{"compound": "hexagonal C2GaNiTi4", "space_group": "P-6m2, hexagonal", "method": "MACE-MPA-0 (machine-learned potential)", "bulk modulus [GPa]": 144}
{"compound": "tetragonal Fe2Nb5Ta", "space_group": "I4/mmm, tetragonal", "method": "r2SCAN", "bulk modulus [GPa]": 173}
{"compound": "Cs2Au2Zn2TeSe3", "space_group": "Cm", "method": "PET-MAD-S 1.6 (machine-learned potential)", "bulk modulus [GPa]": 20}
{"compound": "trigonal GeS5SeSn2", "space_group": "P3m1, trigonal", "method": "rVV10", "bulk modulus [GPa]": 37}
{"compound": "monoclinic Co2MnNi2", "space_group": "C2/m, monoclinic", "method": "r2SCAN", "remark": "doubtful", "bulk modulus [GPa]": 179}
{"compound": "trigonal AlGaN4Sc2", "space_group": "P3m1, trigonal", "method": "LDA+SOC", "bulk modulus [GPa]": 174}
{"compound": "hexagonal BrHISc", "space_group": "P63mc, hexagonal", "method": "PET-MAD-S 1.6+D3(BJ) (machine-learned potential)", "bulk modulus [GPa]": 33}
{"compound": "antiperovskite BInSc3", "space_group": "Pm-3m, cubic", "method": "PET-OMAD-S (machine-learned potential)", "bulk modulus [GPa]": 75}
{"compound": "trigonal Cs2NaO9Ta3", "space_group": "P-3m1, trigonal", "method": "PBEsol", "bulk modulus [GPa]": 196}
{"compound": "rhombohedral Al4CaCuGe2", "space_group": "R-3m, rhombohedral", "method": "PBEsol", "bulk modulus [GPa]": 72}
{"compound": "trigonal O6SrTeZr", "space_group": "P312, trigonal", "method": "PBEsol", "bulk modulus [GPa]": 92}
{"compound": "Cs3KI4", "space_group": "Cmmm", "method": "PET-MAD-S 1.6 (machine-learned potential)", "bulk modulus [GPa]": 9}
{"compound": "hexagonal Co6GaSn4Zn", "space_group": "P6/mmm, hexagonal", "method": "r2SCAN", "remark": "doubtful", "bulk modulus [GPa]": 118}
{"compound": "Ba2AuAs", "space_group": "R-3m", "method": "PBEsol", "bulk modulus [GPa]": 28}
{"compound": "rhombohedral BaBi2Li4", "space_group": "R-3m, rhombohedral", "method": "PET-OMAD-S (machine-learned potential)", "bulk modulus [GPa]": 27}
{"compound": "cubic Ir7Ta", "space_group": "Fm-3m, cubic", "method": "PBEsol", "bulk modulus [GPa]": 368}
{"compound": "Tl2CdSnTe3Se", "space_group": "Cm", "method": "PET-MAD-S 1.6 (machine-learned potential)", "bulk modulus [GPa]": 30}
{"compound": "CdY3N", "space_group": "Pm-3m", "method": "PET-MAD-S 1.6 (machine-learned potential)", "bulk modulus [GPa]": 92}
{"compound": "Ga5P2Sb3", "space_group": "R3m", "method": "PET-MAD-S 1.6 (machine-learned potential)", "bulk modulus [GPa]": 58}
{"compound": "tetragonal CuZn2Zr3", "space_group": "P4/mmm, tetragonal", "method": "r2SCAN", "bulk modulus [GPa]": 116}
{"compound": "C2Ca-II", "space_group": "C2/c, monoclinic", "method": "PBEsol", "bulk modulus [GPa]": 55, "experiment": "C2Ca (C2Ca-I, tetragonal, I4/mmm): bulk modulus 62 GPa (powder, in situ high-pressure XRD)"}
{"compound": "SrAl2SnSi", "space_group": "I4mm", "method": "PBEsol", "bulk modulus [GPa]": 48}
{"compound": "cubic Cl6PdTl2", "space_group": "Fm-3m, cubic", "method": "PBEsol", "bulk modulus [GPa]": 20}
{"compound": "trigonal Hf2N4Ta3", "space_group": "P-3m1, trigonal", "method": "PBEsol", "bulk modulus [GPa]": 301}